[HSE06] ordered Ba0.5Sr0.5FBr [P4mm]: calculated band gap = 6.13 eV
[r2SCAN] Fe3Ag3O4 [R-3m] (remark: not the ground state): density = 5.860 g/cm³, mean distance to the nearest neighbour = 1.948 Å, lattice constant a = 6.182 Å, lattice constant c = 14.26 Å, mean distance from the Fe site to its 2 nearest neighbours = 1.855 Å
[HSE06] NaSrP [F-43m]: calculated smallest direct gap = 2.533 eV
[r2SCAN] ordered ZnGeP1.5Sb0.5 [C2], uniaxial strain ∥ [010]: -3.6%: lowest optical phonon at the zone centre (negative if imaginary) = 81.68 cm⁻¹
[LDA] Ga3N2As [P6_3mc]: volume = 14.3 Å³ per atom
[r2SCAN] Ca2MgTe3 [P-3m1] (remark: without LO-TO splitting): highest zone-center phonon = 244 cm⁻¹
[r2SCAN] CsKPb2O3 [C2]: electron effective mass = 0.55 electron masses
[HSE06] HfAlC2 [P4/mmm]: lowest optical phonon at the zone centre (negative if imaginary) = 190.7 cm⁻¹
[PBEsol] hexagonal lanthanum sesquioxide [P-3m1], +5.4% [1-100]/[0001] shear strain: lowest optical phonon at the zone centre (negative if imaginary) = 103.4 cm⁻¹
[PBEsol] SrLaAgAl [F-43m], same cell size and shape as SrLaAgSn (remark: doubtful): resistivity times mean free path, ρλ (mean over directions) = 16.26 10⁻¹⁶ Ω m²
[PBEsol] AgTl2AsTe2 [I-4m2]: volume = 32.8 Å³ per atom
[r2SCAN] MgHfN2 [I4_1/amd]: lowest optical phonon at the zone centre (negative if imaginary) = 133.3 cm⁻¹
[LDA] BaPd2 [P6/mmm]: bulk modulus = 75 GPa
[MS2] CuInSb [P3m1] (remark: doubtful: it includes the strain energy of another functional's geometry): formation energy = 0.09 eV per atom
[PBEsol] Ti5Ru [P4/mmm]: volume = 15.8 Å³ per atom
[LDA] Sr8RuIr3 [Pm-3m], uniaxial strain ∥ [111]: -1%: volume = 28.6 Å³ per atom
[PET-OMat-S (machine-learned potential)] Ga2Al2BSb5 [R3m]: shear modulus (Hill average) = 29.83 GPa, Young's modulus (Hill average) = 75.14 GPa, elastic constant C11 = 92.17 GPa, elastic constant C12 = 31.64 GPa, elastic constant C13 = 28.20 GPa, elastic constant C33 = 108.5 GPa
[MACE-MPA-0 (machine-learned potential)] Ti6Mn3TlIn2 [Cmmm] (remark: doubtful: it relaxed to a cell whose proportions differ from the given one's by over 8%): formation energy = -0.19 eV per atom
[PBEsol] CsAuS [Cmcm]: volume = 32.5 Å³ per atom
[r2SCAN] HfNb2Si2C5 [R3m]: formation energy = -0.06 eV per atom
[MACE-MPA-0 (machine-learned potential)] Ta2Zr2Ru [I4/mmm] (remark: without LO-TO splitting): highest zone-center phonon = 179 cm⁻¹
[HSE06] cadmium silicon diphosphide [Pna2_1], same cell size and shape as ZnSiP2: calculated smallest direct gap = 2.573 eV; vs experimental value: unstrained CdSiP2 (I-42d): smallest direct gap = 2.71 eV (300 K, reflectance spectra)
[HSE06] K3Al2GaSb3H3 [Cm]: calculated band gap = 2.10 eV
[PBEsol] AlCo3Pt2 [P2/m]: longitudinal speed of sound in a polycrystal = 5.116 km/s, transverse speed of sound in a polycrystal = 2.714 km/s, elastic Debye temperature = 389.4 K
[HSE06] Cs3Ag2Cl2Br3 [I4/mmm], -2% uniaxial strain along [110]: calculated band gap = 3.61 eV
[r2SCAN] ordered InP0.25As0.25Sb0.5 [P-4m2]: calculated band gap = 0.00 eV
[r2SCAN] CuGe2P3 [Cm]: volume = 19.1 Å³ per atom
[PBEsol] Ge9C [R3m], +1.6% uniaxial strain along [0001], other dimensions held: density of states within about 0.2 eV of the Fermi level = 0.088 states/eV per atom, energy relative to the unstrained cell = 2.793 meV/atom, uniaxial stress, positive in tension = 2.636 GPa
[OFR2] HfMoB2 [Amm2]: formation energy = -0.76 eV per atom
[HSE06] Cu3Sn [I4/mmm], same cell size and shape as Cu3Ge: calculated band gap = 0.00 eV; vs experimental value: unstrained Cu3Sn (Cmcm): band gap = 0 eV (metallic, no gap)
[LDA] KAuS [Cmcm]: volume = 24.7 Å³ per atom; vs experimental value: volume = 26.89 Å³/atom (diffraction)
[SevenNet-0 (machine-learned potential)] LaRhF6 [R-3]: elastic constant C44 = 21.03 GPa, Poisson's ratio (Hill average) = 0.161, longitudinal speed of sound in a polycrystal = 2.664 km/s, transverse speed of sound in a polycrystal = 1.693 km/s, elastic Debye temperature = 216.2 K